DFT results

1. BaSnGe (space group P63/mmc): r²SCAN volume per atom 31.9 Å³ per atom
2. LaAlO3 (space group P-1): r²SCAN volume per atom 15.2 Å³ per atom [observed: LaAlO3 (Pm-3m): volume = 11.11 Å³/atom (diffraction)]
3. AcMnTlBr6 (space group P-31c, No. 163): r²SCAN+U+rVV10 volume per atom 36.2 Å³ per atom
4. Ir7Ti4Ge6 (space group Im-3m, No. 229): r²SCAN volume per atom 15.2 Å³ per atom
5. NbMn2P12 (space group C2/c): r²SCAN volume per atom 14.9 Å³ per atom
6. PdRh2Sr6 (space group P-31m, No. 162): r²SCAN volume per atom 36.7 Å³ per atom
7. Ta3LaSr3O12 (space group R3m, No. 160): r²SCAN volume per atom 13.1 Å³ per atom
8. Sn3Pd12Ti (space group P4/mmm, No. 123): r²SCAN volume per atom 15.7 Å³ per atom
9. EuCm(PO4)2 (space group I-4m2, No. 119): r²SCAN volume per atom 12.8 Å³ per atom
10. MoNp2Na3N6 (space group C2/m, No. 12): r²SCAN volume per atom 13.4 Å³ per atom
11. Fe3Mn (space group I4/mmm, No. 139): r²SCAN volume per atom 12.6 Å³ per atom
12. In5Au4La (space group C2/m, No. 12): r²SCAN volume per atom 24.8 Å³ per atom
13. K4Ni(N3)6·2H2O (space group P-1, No. 2): r²SCAN volume per atom 13.5 Å³ per atom [observed: volume = 13.71 Å³/atom (diffraction)]
14. RuMgLaBaO6 (space group I-4, No. 82): r²SCAN volume per atom 12.7 Å³ per atom
15. U3MgCs2O12 (space group R-3m, No. 166): r²SCAN volume per atom 18.0 Å³ per atom
16. Ag3Sr2 (space group Immm, No. 71): r²SCAN volume per atom 27.5 Å³ per atom
17. Fe2CoKBr8 (space group P1, No. 1): r²SCAN+U+rVV10 volume per atom 30.2 Å³ per atom
18. AlGa3In (space group C2/m, No. 12): r²SCAN volume per atom 20.1 Å³ per atom
19. Be2BaH6 (space group C2/c, No. 15): r²SCAN volume per atom 10.5 Å³ per atom
20. VPdRbS4 (space group I4/mcm, No. 140): r²SCAN+rVV10 volume per atom 27.8 Å³ per atom
21. Ba4GeP4 (space group P42/nmc): r²SCAN+rVV10 volume per atom 31.2 Å³ per atom
22. SrIr3Al2 (space group P6/mmm): r²SCAN volume per atom 17.6 Å³ per atom
23. Ru2YCaSi2 (space group P4mm, No. 99): r²SCAN volume per atom 19.5 Å³ per atom
24. CuPbRbCl4 (space group P21/m, No. 11): r²SCAN+rVV10 volume per atom 26.0 Å³ per atom
25. Tb2CuGe4O12 (space group P-1): r²SCAN+U volume per atom 13.3 Å³ per atom [observed: volume = 13.33 Å³/atom (diffraction)]
26. PdCuS2 (space group Pmna, No. 53): r²SCAN volume per atom 18.4 Å³ per atom
27. OsK2O2Br4 (space group I4/mmm, No. 139): r²SCAN+rVV10 volume per atom 25.8 Å³ per atom
28. K2MgSnCl6 (space group P21/c): r²SCAN+rVV10 volume per atom 26.7 Å³ per atom
29. Ga5Pd2Sr (space group Immm, No. 71): r²SCAN volume per atom 18.8 Å³ per atom
30. Rh2Co5 (space group C2/c, No. 15): r²SCAN volume per atom 11.8 Å³ per atom
31. Rh2CaSb2 (space group P4/nmm, No. 129): r²SCAN volume per atom 21.3 Å³ per atom
32. KBrF2 (space group R-3m): r²SCAN volume per atom 23.9 Å³ per atom